DFT results

hexagonal Ti3Cr3Ge2Si (space group P-62m, No. 189) by r²SCAN => volume 14.6 Å3/atom
Cu3In2Sb4 (space group Pbca) by r2SCAN+rVV10 => volume 22.1 Å3/atom
HfSi2 (space group P21/m), no spin by r²SCAN => volume 17.9 Å3/atom [expt.: HfSi2 (Cmcm): volume 16.23 Å³/atom (diffraction)]
hexagonal Mn4CoIr3 (space group P6_3/mmc, No. 194) by r²SCAN => volume 13.5 Å3/atom
HfFeCu2 (space group P-4m2) by r²SCAN => volume 13.8 Å3/atom
monoclinic Sr2RuO5 (space group C2/m, No. 12) by r²SCAN => volume 13.2 Å3/atom
orthorhombic YAl3O6 (space group Pmc2_1, No. 26) by r²SCAN => volume 9.4 Å3/atom
tetragonal ErVGe (space group P4/nmm, No. 129) by r²SCAN => volume 18.8 Å3/atom
LiNiPd2 (space group P4/mmm) by GGA-PBEsol => volume 12.5 Å3/atom
trigonal Co2In2Si3 (space group P-3m1, No. 164), non-spin-polarized by r²SCAN => volume 16.0 Å3/atom
rhombohedral NaScGaZr2N5 (space group R3m, No. 160) by r²SCAN => volume 12.3 Å3/atom
monoclinic Fe3GaO6 (space group Cm, No. 8) by r2SCAN+U => volume 11.0 Å3/atom